First-principles data

Task: estimate the DFT-HSE06 result for Rh replacing Si (Rh_Si) in α-Pt2Si (1 out of 8).
Answer: mean density of states in a window of roughly ±0.4 eV centred on EF 0.356 states/eV per atom

Task: estimate the r2SCAN+D3(BJ) result for a neutral O interstitial in Ge3Si7C2 (space group P3m1) (36-atom cell) (remark: doubtful: the cells may differ in a second way, such as a distortion that only some of them made, so their differences needn't come from the stated change).
Answer: mean density of states in a window of roughly ±0.4 eV centred on EF 0.083 states/eV per atom

As measured, Co3S2Sn2 (R-3m) has an ordered moment of 0.32 μB (rhombohedral shandite-type, kagome Co layers, single crystal, for Co, 2 K, bulk magnetization).
Q: What does WC give for shandite Co3S2Sn2?
A: The mean density of states in a window of roughly ±0.4 eV centred on EF is 0.556 states/eV per atom, the DOS spin polarization near EF is 17.04 % and the maximum atom-resolved spin moment is 0.344 Bohr magnetons.

Q: What does DFT-r2SCAN give for Nb14RhW (space group Cmmm, no. 65)?
A: The mean density of states in a window of roughly ±0.4 eV centred on EF is 1.037 states/eV per atom.

Q: What does HSE03 give for a neutral Mg vacancy in Sr3Mg2In9 (space group C2/m) (28-atom cell)?
A: The mean density of states in a window of roughly ±0.4 eV centred on EF is 0.345 states/eV per atom.

Q: What does DFT-r2SCAN give for AlCoIrMn (space group F-43m, no. 216)?
A: The mean density of states in a window of roughly ±0.4 eV centred on EF is 0.698 states/eV per atom, the DOS spin polarization near EF is 7.89 % and the maximum atom-resolved spin moment is 3.381 Bohr magnetons.

Q: What does HISS give for C4HfTa4V (space group P2/m, no. 10)?
A: The mean density of states in a window of roughly ±0.4 eV centred on EF is 0.250 states/eV per atom.

Q: What does DFT-PBEsol give for Sb replacing Ta (Sb_Ta) in hexagonal Si2Ta (11.1% Sb-doped)?
A: The mean density of states in a window of roughly ±0.4 eV centred on EF is 0.316 states/eV per atom.

Task: estimate the MS-PBEl result for H6K2NiPd (space group P-3m1, no. 164).
Answer: mean density of states in a window of roughly ±0.4 eV centred on EF 0.097 states/eV per atom

Q: What does DFT-HSE06 give for a neutral missing Cu atom (v_Cu) in Al2Cu4ScTi (space group P4/mmm, no. 123) (32-atom supercell)?
A: The mean density of states in a window of roughly ±0.4 eV centred on EF is 0.262 states/eV per atom.

Task: estimate the rVV10 result for a neutral missing Mo atom (v_Mo) (next to 3 S and 3 Se) in MoS3SeTa (space group P3m1, no. 156) (36-atom supercell).
Answer: mean density of states in a window of roughly ±0.4 eV centred on EF 0.545 states/eV per atom

Task: estimate the AM05 result for Bi substituting for W (site 1 of 2) in W4MoN5 (space group P-6m2) (1 in 16).
Answer: mean density of states in a window of roughly ±0.4 eV centred on EF 0.364 states/eV per atom

Q: What does DFT-PBEsol give for Au substituting for Pd in ScPd (space group Pm-3m) (1 in 16)?
A: The mean density of states in a window of roughly ±0.4 eV centred on EF is 0.719 states/eV per atom.

Task: estimate the DFT-HSE06 result for ScNiLiAl (space group Imm2).
Answer: mean density of states in a window of roughly ±0.4 eV centred on EF 0.586 states/eV per atom

Task: estimate the DFT-PBEsol result for Cl substituting for Se in Ba2AuSe (space group Cmcm) (1 in 8).
Answer: mean density of states in a window of roughly ±0.4 eV centred on EF 0.602 states/eV per atom

Q: What does DFT-PBEsol give for Pd10Au2InBi3 (space group Pmmm) (remark: doubtful)?
A: The mean density of states in a window of roughly ±0.4 eV centred on EF is 0.571 states/eV per atom.

Task: estimate the r2SCAN+SOC result for Ca2LiS6Y3 (space group C2/m, no. 12).
Answer: mean density of states in a window of roughly ±0.4 eV centred on EF 0.296 states/eV per atom and CaYS2–LiYS2 mixing energy (R-3m endmembers as reference) -5.780 meV/atom

Q: What does r2SCAN+D3(BJ)-ATM give for a neutral Al-on-Mg antisite (Al_Mg) in Al9MgSc2 (space group P4/mmm, no. 123) (48-atom supercell)?
A: The mean density of states in a window of roughly ±0.4 eV centred on EF is 0.356 states/eV per atom.

Q: What does DFT-r2SCAN give for the neutral O interstitial (O_i) in Ag2CuS4Sn (space group I-4, no. 82) (32-atom supercell)?
A: The mean density of states in a window of roughly ±0.4 eV centred on EF is 0.539 states/eV per atom.

Task: estimate the DFT-PBEsol result for BiIn2Se4 (space group Imma, no. 74).
Answer: mean density of states in a window of roughly ±0.4 eV centred on EF 0.254 states/eV per atom

Task: estimate the OFR2 result for Pd replacing Cu (Pd_Cu) in CuPt2Zn (space group P4/mmm, no. 123) (1 out of 8).
Answer: mean density of states in a window of roughly ±0.4 eV centred on EF 0.598 states/eV per atom

Task: estimate the optB88-vdW result for a neutral missing Se atom (v_Se) (site 2 of 2) in GeSc4Se2Te (space group P2/m, no. 10) (32-atom supercell).
Answer: mean density of states in a window of roughly ±0.4 eV centred on EF 0.500 states/eV per atom

Task: estimate the OFR2 result for MoPt3 (space group P4/mmm, no. 123).
Answer: mean density of states in a window of roughly ±0.4 eV centred on EF 0.824 states/eV per atom

Task: estimate the DFT-PBEsol result for a neutral Si vacancy (site 3 of 4) in Ge5Si4C (space group Cm) (30-atom cell).
Answer: mean density of states in a window of roughly ±0.4 eV centred on EF 0.269 states/eV per atom